Task: estimate the GGA-PBEsol result for L12 TiZn3 [Pm-3m].
Answer: volume per atom 14.2 Å3/atom
Experimentally, it has a volume of 15.20 Å³/atom (diffraction).

Task: estimate the sX-LDA result for CdScAsS [R3m].
Answer: volume per atom 26.1 Å3/atom

Task: estimate the r²SCAN result for Hf4N [Pm-3m] (-0.75% uniaxial strain along [001]).
Answer: volume per atom 18.2 Å3/atom

Task: estimate the r²SCAN result for Lu2ZrN3 [P-3m1].
Answer: volume per atom 12.8 Å3/atom